First-principles data

| compound | symmetry | theory | remark | magnetic moment [μB/atom] | experiment |
|---|---|---|---|---|---|
| TiHf2N | #71 | r2SCAN meta-GGA | - | 0.00 | - |
| Na3BN2 | P21/c | r2SCAN meta-GGA | - | 0.00 | - |
| SrRh2 | Fd-3m | r2SCAN meta-GGA | - | 0.18 | - |
| hexagonal ε-NbN | - | r2SCAN meta-GGA | - | 0.00 | - |
| MgSrF4 | #36 | r2SCAN meta-GGA | - | 0.00 | - |
| TiCrSbO6 | #102 | r2SCAN+U | - | 0.00 | - |
| TiTa2B4 | Immm | r2SCAN meta-GGA | - | 0.00 | - |
| BiS2 | #12 | rev-vdW-DF2 | - | 0.00 | - |
| Nb2Hf3B6 | #65 | r2SCAN meta-GGA | - | 0.00 | - |
| Pt2Rh4Ce2B | #123 | r2SCAN meta-GGA | - | 0.00 | - |
| cubic antiperovskite Ca3PN | - | r2SCAN meta-GGA | - | 0.00 | - |
| Y3Co8Sn4 | P63mc | r2SCAN meta-GGA | the magnetic order is undecided | 0.00 | saturation moment per atom = 0.1693 μB (polycrystal, 2 K, isothermal magnetisation) |
| ReLaBa2O6 | #225 | r2SCAN meta-GGA | the magnetic order is undecided | 0.20 | - |
| GaHf4N2 | #63 | r2SCAN meta-GGA | - | 0.00 | - |
| CdHg2S3 | #9 | r2SCAN+rVV10 | - | 0.00 | - |
| BiAuLi3 | #160 | r2SCAN meta-GGA | - | 0.00 | - |